DFT results

When the (010) surface of Ta2O5 [Cmmm] (19.5 Å film) is calculated with DFT (r2SCAN), the conduction band minimum below the vacuum level is 4.5 eV. Experimentally, Ta2O5 (phase not stated) has an electron affinity of 3.2 eV.
When cubic BSb(110) surface (9.2-Å-thick slab) is calculated with r2SCAN+D3(BJ), the theoretical energy gap is 0.3 eV.
We ran HSE06@PBE on an atomically thin sheet of MoWSe4 [#12] (thickness of 2 layers) and found that its theoretical energy gap is 1.7 eV. In the lab, Mo0.5W0.5Se2 (monolayer, P63/mmc) shows an optical gap of 1.57 eV (monolayer, 300 K, photoluminescence).
We ran DFT (PBE) on Hf3TiC2N2 [#99] and found that its ΔHf is -1.4 eV/atom.
When Ruddlesden-Popper Ba2PbO4 [I4/mmm] is calculated with PBE+D3(BJ), the theoretical minimum direct band gap is 1.847 eV.
When GeSi3 [P3m1] is calculated with DFT (r2SCAN), the compression modulus is 91 GPa.
When Sb replacing Si in ScInSi2O7 [#5] (substitution level 1/6) is calculated with DFT (LDA), the cell spin magnetic moment is 0.925 Bohr magnetons and the largest single-site spin moment (m_max) is 0.193 Bohr magnetons.
We ran DFT (PBE) on the (110) surface of Cd2V2O7 [C2/m] (11.1 Å film) and found that its ionization energy is 7.2 eV.
When InGaScAlO6 [#8] is calculated with DFT (r2SCAN) (remark: doubtful: it includes the strain energy of another functional's geometry), the ΔHf is -2.8 eV/atom.
When HgTe(100) surface [#119] (14.7-Å-thick slab) is calculated with r2SCAN+rVV10, the average DOS within approximately ±0.2 eV of the Fermi level is 0.327 states/eV per atom.
We ran DFT (LDA) on the (10-10) surface of In6PN5 [P31m] (10.9 Å film) (remark: doubtful: it includes the strain energy of another functional's geometry) and found that its specific surface energy is 1.4 J m⁻².
We ran DFT (LDA) on GeCrTe3 [#148] and found that its net magnetic moment μ is 0.6 μB per atom. When it is measured, the net moment is 0.6 μB/atom (roughly, at 2 K, by SQUID magnetometry, on a single crystal).
When N replacing O in SrBi2O6 [#162] (substitution level 1/18) is calculated with DFT (r2SCAN), the cell spin magnetic moment is 1 Bohr magnetons and the largest single-site spin moment (m_max) is 0.676 Bohr magnetons.
We ran DFT (LDA) on a neutral Se vacancy defect (site 2 of 7) in Mg5ZnCdSe7 [#44] (supercell of 28 atoms) and found that its theoretical width of the largest electronic gap close to EF is 0.633 eV and its theoretical highest occupied to lowest unoccupied eigenvalue gap is 0.633 eV.
We ran AM05 on Li4Ge2Se5S [#1] and found that its electron effective mass is 0.43 m₀.
When PtNi3Al4(100) surface [#65] (11.6-Å-thick slab) is calculated with DFT (PBEsol), the work function Φ is 4.4 eV.